DFT results

monoclinic Ta$_3$Mo (P2$_1$/m), (010) surface, film thickness 6.9 Å | DFT (r2SCAN) | surface formation energy: 2.8 J/m2
tetragonal Ca$_3$Ga$_2$O$_6$ (I4/mmm), (101) surface, film thickness 3.7 Å | HSE12 | calculated direct gap E$_g$,dir: 4.173 eV
Mg2C3 (Pnnm), (100) surface, 10.5 Å film | hybrid DFT (HSE06) | mean distance to the closest neighbouring atom: 1.648 angstrom | slab thickness between the outermost nuclei: 9.763 angstrom | minimum nearest-neighbour distance: 1.283 angstrom
ZrMo2B4 (C2/m), Ta substituting for Mo, 1 in 10 | hybrid DFT (HSE06) | DOS near E$_F$ (about ±0.4 eV): 0.260 states/eV per atom
tetragonal IrNiSn$_4$ (P4/mmm) | BEEF-vdW (remark: doubtful: it includes the strain energy of another functional's geometry) | formation energy: -0.2 eV/atom
monoclinic Sr$_2$PbSnO$_6$ (P2$_1$/c) | DFT (r2SCAN) | formation energy: -2.2 eV/atom
tetragonal Ti$_2$TaNi (P4/mmm), (110) surface, film thickness 8.4 Å | hybrid DFT (HSE06) | DOS near E$_F$ (about ±0.2 eV): 0.644 states/eV per atom
MgFe2 (Fd-3m), neutral Fe-on-Mg antisite, 24-atom cell, Mg-rich | DFT-PBEsol | defect formation enthalpy ΔH$_f$: 0.0 eV
orthorhombic FrGaP (Immm), $\mathrm{Ga_{P}}^{0}$, 30-atom supercell, elemental reference states | r²SCAN+SOC | defect formation enthalpy ΔH$_f$: 1.7 eV
orthorhombic Ga$_5$P$_2$Sb$_3$ (Imm2) | DFT (r2SCAN) | calculated electronic band gap: 0.5 eV; vs experiment: GaP0.40Sb0.60 (alloy, zinc blende, F-43m): band gap = 1.04 eV (film, 300 K, spectroscopic ellipsometry)
monoclinic In$_2$AlPAs$_2$ (Pm) | BEEF-vdW | energy at which optical absorption first reaches 10 per micrometre: 2.001 eV | 589 nm reflectivity: 37.60 % | refractive index n (λ = 589 nm): 4.073 | extinction coefficient κ (λ = 589 nm): 0.612 | refractive index n (λ = 193 nm): 1.066 | extinction coefficient κ (λ = 193 nm): 2.470
In4Ga3P6As (R3m), B substituting for Ga (site 1 of 3), 1 in 9 | OFR2 (remark: doubtful: it includes the strain energy of another functional's geometry) | substitution energy: 1.9 eV
rhombohedral BeZn$_3$S$_2$Se$_2$ (R3m), (11-20) surface, film thickness 3.8 Å | SG4 (remark: doubtful: it includes the strain energy of another functional's geometry) | surface formation energy: 0.3 J/m2
monoclinic Cd$_3$SSe$_2$ (Cc), (010) surface, film thickness 6.4 Å | MACE-MPA-0 (machine-learned potential) | surface formation energy: 0.3 J/m2
monoclinic Rb$_2$KAg$_3$C$_6$ (C2/m) | DFT (r2SCAN) | polycrystalline transverse sound velocity: 2.087 km/s | elastic Debye temperature θ$_D$: 234.7 K
PtBiSe (P213), W substituting for Bi, 1 in 8 | DFT-PBEsol | DOS near E$_F$ (about ±0.4 eV): 0.450 states/eV per atom